Simulation summary

| Compound | Space group | Functional | Result | observed |
|---|---|---|---|---|
| Cs2CeCl6 | I4/m | DFT-PBE | mean atomic volume 37.1 Å³ per atom | Cs2CeCl6 (P-3m1): volume 32.48 Å³/atom (diffraction) |
| CaLu2HfO6 | R3 | DFT-r2SCAN | formation energy per atom -3.71 eV atom⁻¹ | - |
| double perovskite lanthanum nickel manganite | P21/c | r²SCAN+U | maximum on-site magnetic moment 2.73 μB; saturation magnetic polarisation Js 0.50 T; energetic preference for ferromagnetism over the lowest-lying alternative ordering 13 meV per magnetic atom | saturation moment per atom 0.439 μB (polycrystal, 5 K, magnetization up to 5 T); La2NiMnO6 (double perovskite): ordered moment 3 μB (ceramic, for Mn, neutron diffraction) |
| tetragonal TaAu2CuTe4 | P-42m | r²SCAN+rVV10 | formation energy per atom -0.23 eV atom⁻¹ | - |